DFT-PBE run on orthorhombic BaF2 (Pnma), (010) surface, 4.1 Å film finished: surface energy = 0.33 J/m^2 [experiment: BaF2 (Fm-3m): surface energy = 0.28 J/m² (single crystal, solid-vapour)]
SevenNet-0 (machine-learned potential) run on Hf6O (P-31c) finished: E_form = -0.73 eV/atom
DFT-PBEsol run on ScVSi2S2 (P4mm), As(Si), 1/8 substitution finished: mean density of states in a window of roughly ±0.4 eV centred on EF = 0.444 states/eV per atom, spin polarization near the Fermi level = 2.80 %, max. atomic spin moment ms = 0.087 μB
DFT-PBEsol run on ordered Sn0.1Ge0.9 (Cm) finished: mean density of states in a window of roughly ±0.4 eV centred on EF = 0.066 states/eV per atom
r²SCAN+SOC run on BiTeI (P3m1), atomically thin sheet, layer count 2 finished: conduction-band effective mass = 0.28 mₑ
DFT-PBE run on NaAgO (110) surface (F-43m), 9.9 Å thick film (remark: doubtful: it includes the strain energy of another functional's geometry) finished: surface energy = 0.15 J/m^2
rev-vdW-DF2 run on LuTlPI (R3m) finished: average volume per atom = 30.5 Å³ per atom
MACE-MPA-0 (machine-learned potential) run on MnTiAsSb (P3m1) finished: bulk modulus = 67 GPa
MACE-MPA-0 (machine-learned potential) run on ordered NbAs0.5P0.5 (Imm2) finished: average volume per atom = 16.5 Å³ per atom
DFT-PBE run on Au, (111) film, about 12 Å thick finished: electron work function = 5.18 eV
rev-vdW-DF2 run on WMo3SSe7 (P3m1), Ta(Mo) (site 1 of 3), 1/9 substitution (remark: doubtful) finished: total spin magnetic moment of the cell = 0.171 μB, max. atomic spin moment ms = 0.044 μB
HSE06@PBE run on HfSiO4 (110) surface (I41/amd), 7.0 Å thick film finished: electron affinity (EA) = 3.14 eV
PET-OMat-S (machine-learned potential) run on HfMn3Fe3Si5Ge (P1) (remark: not the ground state) finished: average volume per atom = 12.7 Å³ per atom
DFT-PBE run on RbBSe3 (001) surface (P21/c), 11.9 Å thick film (remark: doubtful: it includes the strain energy of another functional's geometry) finished: surface energy = 0.29 J/m^2
DFT-PBEsol run on Cs2InAlBr4Cl2 (I4/mmm) (remark: doubtful) finished: direction-averaged hole mass mh (harmonic mean) = 0.693 mₑ
rSCAN run on HfZrSe4 (P2/c), sheet, 2 layers finished: ionisation energy = 5.95 eV
DFT-PBEsol run on TiCoSb (R3m), at a (111) biaxial strain of -2%, indices referred to the ordered structure's axes finished: lattice parameter a = 4.031 angstrom, c-axis lattice parameter = 10.26 angstrom
SevenNet-l3i5 (machine-learned potential) run on MnCoSb4 (P2/m) finished: E_form = -0.11 eV/atom
DFT-PBEsol run on Ga3Al3As3Sb2P (P31m) finished: average volume per atom = 24.1 Å³ per atom
SevenNet-l3i5 (machine-learned potential) run on Li2CdCl4 (Fd-3m) finished: E_form = -1.52 eV/atom
DFT-PBE run on PdNiGeSi (010) surface (Pmn21), 11.5 Å thick film finished: surface energy = 1.28 J/m^2
LAK run on Ga4N3As (Cm) (remark: doubtful: it includes the strain energy of another functional's geometry) finished: E_form = -0.30 eV/atom
DFT-HSE06 run on ordered TaAs0.5P0.5, (11-20)-oriented film, approx. thickness 10 Å, Bi instead of the outermost As (remark: doubtful: the gap is so narrow that the bands may be crossed or inverted) finished: calculated Eg = 0.04 eV
rev-vdW-DF2 run on 2H-WS2 (P63/mmc), sheet, 1 layer finished: cleavage energy = 0.37 J/m^2
rSCAN run on Pd (111) surface, 17.9 Å thick film finished: electron work function = 5.34 eV [experiment: work function = 5.55 eV ((111) face)]
DFT-PBEsol run on ordered In0.5Ga0.5N (Cm), Ge(Ga) (site 2 of 3), 1/9 substitution finished: substitutional energy = 1.11 eV
rev-vdW-DF2 run on monoclinic HfO2, Cu(Hf), 1/8 substitution finished: calculated largest eigenvalue gap in the neighborhood of the Fermi level = 3.619 eV, calculated E_gap (HOMO-LUMO) = 0.133 eV [experiment: undoped HfO2 (monoclinic, P21/c): band gap = 5.7 eV]
DFT-PBEsol run on TaSnTe4 (P2/m), atomically thin sheet, 1L finished: electron work function = 5.18 eV
DFT-PBEsol run on MgSiO3 (001) surface (C2/m), 22.1 Å thick film finished: calculated min. direct gap = 2.798 eV [experiment: bulk MgSiO3 (enstatite, Pbca): band gap = 8.8 eV (300 K, normal-incidence specular reflectance)]
DFT-PBE run on B1 AlN finished: average volume per atom = 8.4 Å³ per atom [experiment: AlN (P63mc): volume = 10.43 Å³/atom (diffraction)]
DFT-PBEsol run on In2GaPAs2 (Imm2), Zn(In) (next to 4 As), 1/10 substitution (remark: doubtful: it includes the strain energy of another functional's geometry) finished: substitutional energy = 0.51 eV
DFT-PBE run on CaCu2O3 (Pmmn), Al(Cu), 1/8 substitution finished: lattice parameter a = 4.347 angstrom, lattice parameter b = 9.909 angstrom, c-axis lattice parameter = 3.657 angstrom, average distance from the dopant site to its 4 nearest neighbors = 1.818 angstrom, relative change in volume per atom = 2.210 %